DFT results

Q: What does DFT-PBE give for CuBeP [P4/nmm] (remark: without LO-TO splitting)?
A: The top optical phonon is 530 cm-1.

Q: What does DFT-PBE give for KMgP [No. 129]?
A: The lowest optical phonon at the zone centre (negative if imaginary) is 104.5 cm⁻¹, the mean electronic relative permittivity is 6.049 and the long-wavelength refractive index (mean over directions) is 2.459.

Task: estimate the r2SCAN+rVV10 result for gallium nitride [No. 194].
Answer: computed band gap 1.75 eV
When GaN (wurtzite, P63mc) is measured, the band gap is 3.4 eV (optical).

Q: What does SevenNet-0 (machine-learned potential) give for SnSi3O8 [No. 115] (remark: without LO-TO splitting)?
A: The top optical phonon is 1171 cm-1.

Q: What does DFT-PBE give for Ta3SiC4 [No. 215] (+3% uniaxial strain parallel to [001])?
A: The volume is 13.4 Å³/atom.

Task: estimate the DFT (LDA) result for PbSiGe2 [No. 115] (ε_biax = +1% in the (001) plane).
Answer: volume 24.8 Å³/atom

Task: estimate the PW91+U result for CdCu3O4 [No. 6] (at 10 gigapascals).
Answer: density of states at the Fermi level 0.518 states/eV per atom

Q: What does MACE-MPA-0 (machine-learned potential) give for Li2TaNbO6 [No. 148] (shear strain of +3.38% between the [11-20] and [1-100] directions)?
A: The energy relative to the unstrained cell is 4.130 meV/atom and the shear stress is 3.554 GPa.

Q: What does DFT-PBEsol give for β-lithium gallate?
A: The volume is 10.8 Å³/atom.
As measured, LiGaO2 (Pna21) has a volume of 10.75 Å³/atom (diffraction).

Q: What does DFT-PBEsol give for HfV2O6 [No. 5]?
A: The net moment is 0.22 μB/atom.

Q: What does DFT-PBE give for In4Al2P3Sb3 [No. 156] (+1.5% uniaxial strain parallel to [0001])?
A: The volume is 29.7 Å³/atom.

Task: estimate the PET-OMat-S (machine-learned potential) result for Ti3TaSi3Ge [No. 6].
Answer: bulk modulus 151 GPa

Task: estimate the PET-OMat-S (machine-learned potential) result for wurtzite ZnTe [P63mc].
Answer: volume 29.6 Å³/atom
Experimentally, it has a volume of 27.59 Å³/atom (diffraction).

Task: estimate the SevenNet-l3i5 (machine-learned potential) result for GaAl3O6 [R-3].
Answer: bulk modulus 177 GPa

Task: estimate the DFT-PBEsol result for sodium ferrite [No. 166] (spin-restricted) (remark: doubtful: it includes the strain energy of another functional's geometry).
Answer: energy relative to the ferromagnetic start -3.16 meV per Fe atom

Task: estimate the DFT-PBEsol result for Zr2NC [No. 166].
Answer: density of states within about 0.2 eV of the Fermi level 0.251 states/eV per atom and mean Fermi velocity 8.171 10⁵ m/s

Task: estimate the GLLB-SC result for Hf3TiS8 [No. 10] (with the lattice vectors of Hf3ZrS8).
Answer: computed smallest direct gap 1.242 eV

Task: estimate the DFT-PBE result for Ba2ScNbO6 [No. 25] (ε_biax = -1.2% in the (010) plane).
Answer: computed band gap 1.11 eV

Q: What does DFT-PBE give for δ-H3AlO3?
A: The volume is 6.9 Å³/atom.
Experimentally, H3AlO3 (P21/c) has a volume of 7.64 Å³/atom (diffraction).

Task: estimate the DFT-PBEsol result for CdZnSi2S6 [No. 146] (shear strain of +1.12% between the [11-20] and [1-100] directions).
Answer: mean distance to the nearest neighbour 2.278 Å, shortest distance from Cd to its first shell of neighbours 2.534 Å and longest distance from Cd to its first shell of neighbours 2.537 Å

Task: estimate the r2SCAN+rVV10 result for CdI2-type hafnium diselenide (shear strain of +4.5% between the [11-20] and [0001] directions).
Answer: energy relative to the unstrained cell 1.758 meV/atom and shear stress 0.487 GPa

Q: What does PET-OMat-S (machine-learned potential) give for Sn3Ge2C9 [No. 160]?
A: The bulk modulus is 112 GPa.

Q: What does DFT-PBEsol give for Co2GeS2Se [No. 4] (ε_biax = -2.4% in the (010) plane)?
A: The volume is 13.5 Å³/atom.

Task: estimate the DFT-PBEsol result for rock-salt SnSe [Fm-3m] (+1% biaxial strain in the (001) plane).
Answer: energy relative to the unstrained cell 2.080 meV/atom and mean in-plane stress, positive in tension 1.468 GPa